| Formula | Space group | Case | Functional | Remark | Result | measured |
|---|---|---|---|---|---|---|
| ordered In₀.₂₅Al₀.₇₅P₀.₇₅Sb₀.₂₅ | Pmm2 | - | GW (G₀W₀@PBE) | - | theoretical minimum direct band gap 1.560 eV | - |
| Ca₇Bi₃O₂ | I4/mmm | - | MACE-MPA-0 (machine-learned potential) | - | C44 27.40 GPa; ν (Hill average) 0.209; vL (polycrystal) 3.953 km/s; transverse wave speed cT in a polycrystalline solid 2.396 km/s; ΘD (elastic) 265.5 K | - |
| CuZnS₂O₈ | C2/m | +0.75% biaxial strain parallel to (001) | r²SCAN | - | volume per atom 11.2 A^3/atom | - |
| Co3N | P6322 | +1.6% biaxial strain in the (10-10) plane | r²SCAN | doubtful | E_strained − E_unstrained 5.474 meV/atom; mean biaxial stress (tension positive) 5.566 GPa | - |
| Nb₄GaC₃ | P6₃/mmc | +1.6% biaxial strain parallel to (0001) | OFR2 | - | electronic DOS in a window of about ±0.4 eV centered on the Fermi energy 0.322 states/eV per atom | - |
| C₁₂H₁₂F₁₂ | P1̄ | - | HSE06 | - | me* 2.09 m_e | - |
| CoAg₃Cu₄ | P2/m | - | EAM (force field) | - | lowest zone-centre optic mode frequency (negative when imaginary) 11.08 1/cm | - |
| CsAlTe₂ | Immm | at 6 GPa | HSE06 | - | theoretical minimum direct band gap 2.358 eV | - |
| MnTiVTe4 | Cm | - | PET-OMat-S (machine-learned potential) | not the ground state; without LO-TO splitting | highest Γ-point phonon frequency 230 1/cm | - |
| AuSn₄InSb₄ | P2 | - | GGA-PBEsol | - | volume per atom 26.4 A^3/atom | - |
| Ru₃Ni | Imm2 | - | HSE06 | - | transverse wave speed cT in a polycrystalline solid 3.599 km/s; ΘD (elastic) 513.8 K | - |
| CsIO3 | R3m | -0.8% biaxial strain in the (0001) plane | r²SCAN | - | volume per atom 20.3 A^3/atom | unstrained CsIO3 (R3m): volume 20.37 Å³/atom (296 K, diffraction) |
| GeBiTe₃ | R3̄ | - | HSE06+D3 | - | theoretical minimum direct band gap 0.922 eV | - |
| TiCo₃ | Fm3̄m | - | LDA | - | enthalpy of formation -0.16 eV/atom | - |
| Ta₂V₂C₃ | R3m | - | r²SCAN | - | a-axis lattice constant 3.022 Å; unit-cell edge length c 29.53 Å; density 10.66 g/cm^3; average nearest-neighbor distance ⟨dNN⟩ 2.098 Å | - |
| Cs₂PtAs₂ | Cmcm | - | HSE06 | - | theoretical band gap 1.54 eV | - |